Computed values

Task: estimate the revTPSS result for hexagonal Mo$_3$Zn$_2$O$_8$ (space group P6$_3$mc, hexagonal).
Answer: theoretical E$_{gap}$ 1.73 eV
In experiments on it, the band gap is 1.75 eV (polar hexagonal A2Mo3O8 (kamiokite type), single crystal, optical transmittance).

Task: estimate the r2SCAN+D3 result for BiCu3S3 (space group P212121).
Answer: theoretical smallest direct gap 1.14 eV
As measured, BiCu3S3 (P212121) has a smallest direct gap of 1.18 eV (film, 80 K, optical absorption onset).

Task: estimate the r2SCAN0 result for hexagonal Rh$_3$Th$_7$ (space group P6$_3$mc, hexagonal).
Answer: cell parameter a 9.981 Å and c-axis lattice parameter 6.326 Å
Experiment gives it a = 10.031, c = 6.287 Å (D102).

Q: What does B3LYP give for zinc-blende GaAs (space group F-43m)?
A: The V/N is 23.9 Å³/atom.
When it is measured, the volume is 22.59 Å³/atom (diffraction).

Task: estimate the rev-vdW-DF2 result for YNiGe3 (space group Cmmm).
Answer: cell parameter a 4.084 Å, b-axis length 21.564 Å and c-axis lattice parameter 4.071 Å
Measurements on it find a = 4.054, b = 21.52, c = 4.062 Å (orthorhombic SmNiGe3-type, 300 K, Cmmm setting, powder x-ray diffraction with Si reference, on the paper's own axes).

Q: What does PBE0 give for fluorite-type LuH$_2$ (space group Fm$\bar{3}$m, cubic)?
A: The V/N is 10.6 Å³/atom.
Measurements on it find a volume of 10.62 Å³/atom (diffraction).

Q: What does r2SCAN+D4 give for beta-HfB$_2$O$_5$?
A: The enthalpy of formation is -3.08 eV per atom.

Task: estimate the B3LYP result for Na2CdSnS4 (space group C2).
Answer: enthalpy of formation -0.97 eV per atom

Task: estimate the PBEsol result for hexagonal Ga$_2$Y (space group P6/mmm, hexagonal).
Answer: V/N 20.2 Å³/atom
As measured, Ga2Y (P6/mmm) has a volume of 21.05 Å³/atom (diffraction).

Q: What does LAK give for rock-salt MgO?
A: The theoretical E$_{gap}$ is 5.94 eV.
When it is measured, the band gap is 7.83 eV.

Task: estimate the r2SCAN0 result for α-CdSO4.
Answer: cell parameter a 6.533 Å, b-axis length 4.699 Å and c-axis lattice parameter 4.724 Å
When it is measured, a = 6.558, b = 4.698, c = 4.719 Å (diffraction, on the paper's own axes).

Q: What does r²SCAN give for baghdadite (ZrCa$_3$Si$_2$O$_9$)?
A: The V/N is 13.0 Å³/atom.
In the lab, it shows a volume of 13.05 Å³/atom (diffraction).

Task: estimate the HLE17 result for marcasite-type OsP2 (space group Pnnm) (on the r2SCAN structure).
Answer: theoretical smallest direct gap 1.14 eV

Q: What does PBE+D3 give for pyrite-type NiSe$_2$ (remark: D3 may have made this false)?
A: The net magnetic moment μ is 0.00 μ_B/atom.

Q: What does r2SCAN, at 300 K with vibrations give for fcc Rh?
A: The V/N is 13.8 Å³/atom.
Experimentally, Rh (Fm-3m) has a volume of 13.75 Å³/atom (diffraction).

Task: estimate the OFR2 result for filled skutterudite Fe$_4$PrP$_{12}$.
Answer: V/N 13.9 Å³/atom
In the lab, Fe4PrP12 (Im-3) shows a volume of 14.03 Å³/atom (diffraction).

Q: What does LDA give for skutterudite RhAs$_3$?
A: The C33 is 259 GPa, the C44 is 77.4 GPa and the C66 is 77.4 GPa.

Q: What does optB86b-vdW give for colquiriite-type AlSrLiF$_6$?
A: The cell parameter a is 5.100 Å and the c-axis lattice parameter is 10.261 Å.
Measurements on AlSrLiF6 (P-31c) find a = 5.084, c = 10.21 Å (LiCaAlF6 type).

Task: estimate the PBEsol result for wurtzite InN (space group P6$_3$mc, hexagonal).
Answer: V/N 15.5 Å³/atom
When InN (P63mc) is measured, the volume is 15.39 Å³/atom (diffraction).

Q: What does BLYP give for orthorhombic NiSO$_4$ (space group Cmcm, orthorhombic)?
A: The V/N is 11.6 Å³/atom.
Experiment gives it a volume of 10.68 Å³/atom (diffraction).

Q: What does G0W0@r2SCAN, plus r2SCAN's shift by spin-orbit coupling give for HgIn2S4 (space group Fd-3m) (on the r2SCAN structure)?
A: The theoretical E$_{gap}$ is 1.49 eV.
When it is measured, the band gap is 2.0 eV (spinel, 300 K, direct, optical).

Q: What does r2SCAN0 give for orthorhombic CsScSe$_2$O$_6$ (space group Pnma, orthorhombic) (on the r2SCAN structure)?
A: The theoretical E$_{gap}$ is 6.90 eV.
Experimentally, CsScSe2O6 (Pnma) has an optical gap of 5.2 eV (298 K, UV-vis diffuse reflectance).

Task: estimate the revPBE+D3 result for rhombohedral perovskite CsGeBr$_3$.
Answer: V/N 35.8 Å³/atom

Q: What does RPA give for alpha-Mn$_3$O$_4$ (on the r2SCAN+U structure) (remark: from α-Mn and O₂ molecules)?
A: The enthalpy of formation is -2.06 eV per atom.
In the lab, it shows a formation enthalpy of -1387.8 kJ/mol (298 K).

Task: estimate the r2SCANh result for T1-Mo$_5$Si$_3$.
Answer: V/N 14.1 Å³/atom
Experimentally, it has a volume of 14.17 Å³/atom (diffraction).

Q: What does vdW-DF-cx give for A15 AuZr$_3$?
A: The V/N is 20.3 Å³/atom.
In experiments on it, the volume is 20.64 Å³/atom (diffraction).

Task: estimate the rVV10 result for Th3Si2 (space group P4/mbm).
Answer: enthalpy of formation -0.60 eV per atom
In the lab, Th3Si2 (P4/mbm) shows a formation enthalpy of -279.6 kJ/mol (298 K).

Task: estimate the r2SCAN+rVV10 result for δ-YH2 (space group Fm-3m).
Answer: V/N 11.6 Å³/atom
When YH2 (Fm-3m) is measured, the volume is 11.71 Å³/atom (diffraction).

Q: What does r2SCAN+rVV10 give for monoclinic Bi$_4$Pb$_7$Se$_{13}$ (space group C2/m, monoclinic)?
A: The cohesion energy is 3.36 eV per atom.

Task: estimate the G0W0@r2SCAN result for rhombohedral perovskite CsGeI$_3$ (on the r2SCAN+rVV10 structure).
Answer: theoretical E$_{gap}$ 1.44 eV
Measurements on it find a band gap of 1.6 eV.

Q: What does r2SCAN+D4 give for chalcopyrite ZnGeAs$_2$ (space group I$\bar{4}$2d, tetragonal)?
A: The C33 is 112 GPa, the C44 is 58.1 GPa and the C66 is 56.9 GPa.

Task: estimate the SCAN result for Cs2SnI6 (space group Fm-3m).
Answer: cell parameter a 11.775 Å
Experimentally, it has a = 11.67 Å.